Simulation summary

Formula  Symmetry  System  lab value  Method  Remark  Result
InRuO4 (001) surface  P2/c  5.2 Å slab  -  HSEsol  not the ground state  largest spin moment on one atom 0.539 μB
Cu2Zr2P3  P-1  neutral interstitial P (P_i), supercell of 28 atoms  -  DFT (LDA)  -  density of states within about 0.4 eV of the Fermi level 0.361 states/eV per atom
NiCu2Al2  -  (010) film, about 7 Å thick ({001} on the underlying tetragonal axes), with Sn for the outermost Al  -  DFT (LDA)  doubtful  density of states within about 0.2 eV of the Fermi level 0.450 states/eV per atom
Si3As4  P-43m  -  -  DFT-r2SCAN  -  lattice constant a 5.327 Å
L12 Rh3Ta  -  -  volume 14.38 Å³/atom (diffraction)  PET-MAD-S 1.6 (machine-learned potential)  -  volume 14 Å³/atom
WSTe  F-43m  -  -  r2SCAN+D3(BJ)  -  volume 22 Å³/atom
Hg4Cd4S5Te3  Pm  Sb substitutional on Te (SbTe) (site 1 of 3), substitution level 1/6  -  DFT-HSE06  -  calculated gap between filled and empty levels 0.000 eV
AgZn2GaSe4  I-42m  P substituting for Se, 1 in 16  -  DFT-r2SCAN  -  substitution energy 1.7 eV
Sn3GeSi12  Cm  neutral Sn-on-Si antisite (site 5 of 12), 32-atom cell  -  DFT-HSE06  -  density of states within about 0.4 eV of the Fermi level 0.065 states/eV per atom
RuW3Ta4  Pmmm  neutral N interstitial defect (N_i), supercell of 32 atoms  -  HSEsol  -  density of states within about 0.4 eV of the Fermi level 0.383 states/eV per atom
Zn4Rh2Mg3 (100) surface  C2/m  12.5 Å slab  -  BLYP  -  density of states within about 0.2 eV of the Fermi level 0.347 states/eV per atom
FeNi3 (110) surface  P4/mmm  5.2 Å slab  -  EAM (force field)  -  surface energy 1.8 J/m2
Ca8Bi3AsO2  Amm2  -  -  SCAN  doubtful: it includes the strain energy of another functional's geometry  energy of mixing from Ca4Bi2O and Ca4As2O in the I4/mmm structure 6.112 meV/atom
Hf3TiAs4  P3m1  V substituting for Ti, 1 in 4  -  DFT-r2SCAN  -  density of states within about 0.4 eV of the Fermi level 0.379 states/eV per atom; spin polarisation near the Fermi level 2.22 %; net spin moment of the cell 0.972 μB; largest spin moment on one atom 2.063 μB
NiCuCo2P2  P-4m2  -  -  DFT-HSE06  -  density of states within about 0.4 eV of the Fermi level 0.324 states/eV per atom
Pt3YP  Pm  S substitutional on P (SP), substitution level 1/6  -  r2SCAN+rVV10+SOC  -  density of states within about 0.4 eV of the Fermi level 0.453 states/eV per atom
Al8Rh2Ti  Immm  Ag substitutional on Rh (AgRh), substitution level 1/6  -  DFT (LDA)  -  density of states within about 0.4 eV of the Fermi level 0.295 states/eV per atom
Sc6SiSe3S2 (010) surface  C2/m  16.8 Å slab  -  r2SCAN+SOC  -  density of states within about 0.2 eV of the Fermi level 0.520 states/eV per atom
BaAuAl6  P4/mmm  neutral Au-on-Al antisite (5-fold site), 32-atom cell  -  HSE12s+SOC  -  density of states within about 0.4 eV of the Fermi level 0.236 states/eV per atom
MnP-type PtSi (110) surface  -  7.6 Å slab  PtSi (Pnma): work function 4.97 eV  WC  -  work function 4.7 eV
Ni4ZrHf2Si4  C2/m  neutral Ni-site vacancy (VNi), pure-element reservoirs, 33-atom supercell  -  r2SCAN+rVV10  doubtful: it includes the strain energy of another functional's geometry  formation energy 2.2 eV
SrZnO2  Pna21  (010) surface, 10.8 Å film  -  vdW-DF-cx  -  ionization energy 3.8 eV
In3ZnPd4Ba2  C222  neutral Pd antisite on the In site (PdIn) (4-fold site), supercell of 30 atoms  -  DFT-PBEsol  -  density of states within about 0.4 eV of the Fermi level 0.479 states/eV per atom
Zn5CdB2P2O14  P1  -  -  DFT-PBEsol  -  volume 11 Å³/atom
Ba3SrNb2O9  P-3m1  -  -  SevenNet-l3i5 (machine-learned potential)  -  elastic constant C44 50.09 GPa; Poisson's ratio (Hill average) 0.268; longitudinal speed of sound in a polycrystal 5.278 km/s; transverse speed of sound in a polycrystal 2.972 km/s; elastic Debye temperature 387.4 K
Pd3Sb2S2  I213  neutral Sb antisite on the S site (SbS), supercell of 28 atoms  -  DFT-r2SCAN  doubtful  mean outward shift of the defect site's first shell of neighbours 0.045 Å
SnAg5Mg6  Immm  -  -  mBEEF  -  density of states within about 0.4 eV of the Fermi level 0.259 states/eV per atom
AuCoLa2C  P4/mmm  -  -  DFT-HSE06  -  elastic constant C33 286.7 GPa; elastic constant C44 22.24 GPa; Poisson's ratio (Hill average) 0.320; longitudinal speed of sound in a polycrystal 4.231 km/s; transverse speed of sound in a polycrystal 2.179 km/s; elastic Debye temperature 264.0 K
Cu2AgNi (11-20) surface  R3m  6.6 Å slab  -  HISS  doubtful  work function 4.1 eV
RuCo7Si8  R3  neutral Co vacancy (site 2 of 3), 32-atom cell  -  AM05  -  density of states within about 0.4 eV of the Fermi level 0.477 states/eV per atom
γ-WO3  -  -  band gap 2.7 eV (n-type)  r2SCAN0  -  calculated widest gap near the Fermi level 3.680 eV; calculated gap between filled and empty levels 3.680 eV
Ca3YAl8  P3m1  neutral B interstitial, 36-atom cell  -  AM05  -  density of states within about 0.4 eV of the Fermi level 0.479 states/eV per atom